Calculated properties

With PBEsol, we obtain for zincblende Si<sub>0.5</sub>Ge<sub>0.5</sub> (space group F-43m, no. 216) a calculated band gap of 0.5 eV. In experiments on Si0.5Ge0.5 (alloy, amorphous), the optical gap is 1.45 eV (film, hydrogenated a-Si,Ge:H, about 50 at.% Ge, glow discharge, Tauc plot).
Calculations on Ca<sub>2</sub>H<sub>2</sub>ClBr (space group P4mm, no. 99) with r²SCAN+D3(BJ) yield a calculated band gap of 4.4 eV.
With LDA, we obtain for GeSi5N8 (space group Pm) a calculated band gap of 4.1 eV.
With r²SCAN, we obtain for rutile SnO2 (space group P42/mnm) a calculated band gap of 1.7 eV. In experiments on it, the band gap is 3.6 eV (tetragonal).
With LDA, we obtain for ordered Mg<sub>0.75</sub>Zn<sub>0.25</sub>O (space group P4/mmm, no. 123) a calculated band gap of 2.9 eV.
With PW91, we obtain for La2Au4AgPb (space group R-3m) a calculated band gap of 0.0 eV.
Calculations on ordered SnS<sub>0.25</sub>Se<sub>0.5</sub>Te<sub>0.25</sub> (space group Pmm2, no. 25) ((001) biaxial strain, ε<sub>∥</sub> = +2%, ε<sub>⊥</sub> = 0) with LAK yield a calculated band gap of 0.0 eV.
Calculations on NbYBa<sub>2</sub>O<sub>6</sub> (space group Fm-3m, no. 225) (in the Ba<sub>2</sub>ScNbO<sub>6</sub> lattice) with HSEsol yield a calculated band gap of 4.5 eV. In experiments on unstrained NbYBa2O6 (Fm-3m), the band gap is 3.8 eV (powder, diffuse reflectance).
Calculations on MnCaF<sub>2</sub>I<sub>2</sub> (space group R-3m, no. 166) (in the CaHgF<sub>2</sub>I<sub>2</sub> lattice) with RPBE yield a calculated band gap of 1.9 eV.
With PBE, we obtain for InGaNAs (space group P3m1) (+1.2% uniaxial strain along [1-100]) a calculated band gap of 0.0 eV.
Calculations on Cu<sub>2</sub>C (space group Pnnm, no. 58) with AM05 yield a calculated band gap of 0.0 eV.
Calculations on Bi<sub>3</sub>Se<sub>4</sub> (space group R-3m, no. 166) (-0.8% axial strain in the [11-20] direction) with PBE+D3(BJ) yield a calculated band gap of 0.0 eV.
Calculations on 1T-HfS<sub>2</sub> with GW (G0W0@PBE) yield a calculated band gap of 1.7 eV. As measured, it has a band gap of 1.96 eV (1T octahedral layered).
Calculations on In2GaAlO6 (space group R3) with HSE06@PBE yield a calculated band gap of 3.7 eV.
With PBE, we obtain for Ni<sub>6</sub>PtFe (space group P4/mmm, no. 123) (applied [100]–[001] shear of +2.25%) a calculated band gap of 0.0 eV.
Calculations on β-V<sub>2</sub>Mn<sub>2</sub>O<sub>7</sub> (-1.5% axial strain in the [100] direction) with r²SCAN yield a calculated band gap of 0.3 eV. Experiment gives unstrained V2Mn2O7 (beta, monoclinic thortveitite-like, C2/m) a band gap of 1.75 eV (powder, UV-vis diffuse reflectance).
With HSE06@PBE, we obtain for InF<sub>3</sub> (space group Pnma, no. 62) a calculated band gap of 5.4 eV. When InF3 (R-3c) is measured, the band gap is 8.2 eV.
Calculations on Cs4ZnCl6 (space group Im-3m) (+3% uniaxial strain along [001], other dimensions held) with HSE06@PBE yield a calculated band gap of 5.2 eV.
Calculations on Mg<sub>2</sub>AsCl (space group P3m1, no. 156) ((0001) in-plane biaxial strain of -2.4%) with PBE yield a calculated band gap of 1.1 eV.
Calculations on rubidium-intercalated graphite (RbC<sub>8</sub>) (under uniaxial strain of +2.4% in the [010] direction, other dimensions fixed) with r²SCAN yield a calculated band gap of 0.0 eV. Experiment gives unstrained RbC8 (Fddd) a band gap of 0 eV (a metal, no gap).
Calculations on Nb<sub>2</sub>TaNa<sub>3</sub>O<sub>9</sub> (space group Cmmm, no. 65) with HSE06@PBE yield a calculated band gap of 3.7 eV.
With HSE06@PBE, we obtain for YAgZnP2 (space group P3m1) (on the lattice of LaAgZnP2) a calculated band gap of 1.2 eV.
Calculations on VWZrC<sub>3</sub> (space group P3m1, no. 156) with revPBE yield a calculated band gap of 0.0 eV.
With GFN1-xTB (tight binding), we obtain for ordered Ge<sub>2.5</sub>Si<sub>1.5</sub>C (space group R3m, no. 160) ((0001) in-plane biaxial strain of +3%) a calculated band gap of 0.0 eV.